GGA-PBEsol run on Nb-Mn-Al compound NbMn2Al (Fm-3m), on the lattice of VMn2Al finished: density of states within about 0.2 eV of the Fermi level = 0.762 states/eV per atom, mean Fermi velocity = 2.653 10⁵ m/s, spin polarisation near the Fermi level = -73.63 %, largest spin moment on one atom = 1.062 μB
MACE-MPA-0 (machine-learned potential) run on molybdenum iridium germanide (MoIrGe2) (P2_1), -1.6% biaxial strain in the (001) plane finished: volume = 15.0 Å³ per atom
GGA-PBE run on Al2Ga2P3As (Pm), +1.6% uniaxial strain along [100], other dimensions held finished: mean electron effective mass = 0.26 electron masses
GGA-PBE run on Mn2CuSSe2 (P3m1) finished: net magnetic moment = 1.43 μB per atom
LDA run on magnesium zinc oxide (MgZnO2) (P3m1), +3% biaxial strain in the (11-20) plane finished: lowest optical phonon at the zone centre (negative if imaginary) = 117.7 cm⁻¹
LDA run on Ti-W-Ir-Cu compound Ti3WIrCu5 (Amm2), at 4 GPa finished: volume = 12.8 Å³ per atom
GGA-PBE run on strontium lead titanium oxide (SrPbTi2O6) (Imm2), +3% uniaxial strain along [001] finished: highest zone-centre vibration of the computed cell = 786.8 cm⁻¹, energy relative to the unstrained cell = 3.488 meV/atom, uniaxial stress, positive in tension = 2.825 GPa
GGA-PBE run on GeBiSbTe4 (P2/m), +3% biaxial strain in the (100) plane, other dimensions held finished: calculated band gap = 0.00 eV [measured: unstrained GeBiSbTe4 (trigonal, R-3m): band gap 0.2 eV]
GGA-PBE run on Sn2GeSi (Pm), -2% uniaxial strain along [001] finished: longest distance from Ge to its first shell of neighbours = 2.726 Å, mean transverse strain = 0.389 %
GGA-PBE run on Rh-Ni-Cu compound Rh2Ni7Cu19 (P4mm) finished: formation energy = 0.03 eV per atom
PW91 run on SnO2 (P3221) finished: formation energy = -1.28 eV per atom [measured: SnO2 (P42/mnm): formation enthalpy -577.6 kJ/mol (298 K)]
r²SCAN run on Ag2CoGe2O6 (Fdd2) finished: net magnetic moment = 0.27 μB per atom
r²SCAN run on hafnium zirconium titanium selenide (HfZrTi2Se8) (Pmm2), -2% biaxial strain in the (001) plane (remark: doubtful: the average over energy may be far from the value at the Fermi level itself, and can even change the other way) finished: density of states within about 0.4 eV of the Fermi level = 0.270 states/eV per atom
GGA-PBE run on ZrSiC2 (P63mc) finished: volume = 13.5 Å³ per atom
GGA-PBEsol run on SnGe2O6 (C2), +1% biaxial strain in the (010) plane finished: mean electron effective mass = 0.38 electron masses
GGA-PBEsol run on wurtzite aluminum antimonide (P6_3mc), +0.8% biaxial strain in the (0001) plane (remark: doubtful) finished: static dielectric constant = 13.2 [measured: unstrained AlSb (F-43m): static permittivity 12.04]
GGA-PBE run on manganese tetraboride (Immm), no spin (remark: doubtful: it includes the strain energy of another functional's geometry) finished: energy relative to the ferromagnetic start = 50.57 meV per Mn atom
GGA-PBEsol run on rock-salt sodium iodide, -3% uniaxial strain along [111] finished: volume = 32.4 Å³ per atom [measured: unstrained NaI (Fm-3m): volume 33.90 Å³/atom (diffraction)]
rev-vdW-DF2 run on H12CuPbN2O6 (P-1) finished: mean electron effective mass = 0.80 electron masses
PBE+D3(BJ) run on AlB2Sb3 (P-6m2) finished: density of states within about 0.4 eV of the Fermi level = 0.329 states/eV per atom
GGA-PBEsol run on CuPt-ordered Ga2PAs (R3m) (remark: without LO-TO splitting) finished: highest zone-center phonon frequency = 350 cm⁻¹
GGA-PBEsol run on Co2SiO4 (Fd-3m) finished: density of states within about 0.4 eV of the Fermi level = 0.558 states/eV per atom, spin polarisation near the Fermi level = -97.91 %, largest spin moment on one atom = 2.560 μB [measured: Co2SiO4 (olivine, Pnma): ordered moment 3.86 μB (single crystal, for Co, 2.5 K, Co1 site (0,0,0), total moment, single-crystal neutron diffraction)]
GFN1-xTB (tight binding) run on alpha-Sn (Fd-3m) finished: shear modulus (Hill average) = 17.04 GPa, Young's modulus (Hill average) = 46.61 GPa, elastic constant C11 = 74.85 GPa, elastic constant C12 = 50.74 GPa, elastic constant C44 = 21.48 GPa, Poisson's ratio (Hill average) = 0.368 [measured: C11 69 GPa (gray tin, 300 K), C12 29 GPa (diamond), C44 36.2 GPa (semiconducting form); Sn (I41/amd): shear modulus 19 GPa (single crystal); Sn (beta (white tin), I41/amd): Poisson's ratio 0.33; Sn (β (tetragonal), I41/amd): Young's modulus 44 GPa]
PET-OMat-S+D3(BJ) (machine-learned potential) run on HfO2 (P42/nmc) (remark: without LO-TO splitting) finished: highest zone-center phonon frequency = 670 cm⁻¹ [measured: HfO2 (monoclinic, P21/c): highest zone-centre phonon 774 cm⁻¹ (highest Raman-active mode, Raman spectroscopy)]
SevenNet-0 (machine-learned potential) run on Fe-Co-Ni compound Fe8CoNi3 (P-3m1) finished: lowest optical phonon at the zone centre (negative if imaginary) = 33.47 cm⁻¹
PET-MAD-S 1.6 (machine-learned potential) run on Cu-Sn-Ga compound Cu6SnGa (Pmm2) finished: shear modulus (Hill average) = 47.20 GPa, Young's modulus (Hill average) = 124.9 GPa, Poisson's ratio (Hill average) = 0.323, longitudinal speed of sound in a polycrystal = 4.472 km/s, transverse speed of sound in a polycrystal = 2.285 km/s, elastic Debye temperature = 323.5 K
GGA-PBE run on dysprosium cobalt carbide (Dy4Co13C4) (Cmmm) finished: lattice constant a = 11.71 Å, lattice constant b = 11.98 Å, lattice constant c = 3.820 Å
r²SCAN+D3(BJ) run on Hf2ZrS2Se4 (Cm), at 2 GPa finished: lattice constant a = 13.39 Å, lattice constant b = 3.685 Å, lattice constant c = 8.672 Å, density = 6.629 g/cm³, mean distance to the nearest neighbour = 2.581 Å, shortest distance from Zr to its first shell of neighbours = 2.543 Å
r²SCAN run on FeCoNi (I4mm), at 16 GPa finished: net magnetic moment = 1.74 μB per atom [measured: Fe0.3333Co0.3333Ni0.3333 (alloy, Fm-3m) at ambient pressure: saturation moment per atom 1.7 μB (5 K, SQUID magnetometry)]
GGA-PBEsol run on CoNiSb2 (P4mm) finished: calculated band gap = 0.00 eV
WC run on titanium monosilicide (Cmmm), -1% uniaxial strain along [010] finished: density of states within about 0.2 eV of the Fermi level = 0.580 states/eV per atom
r²SCAN run on K3Bi (Fm-3m), at 2 GPa finished: calculated band gap = 1.23 eV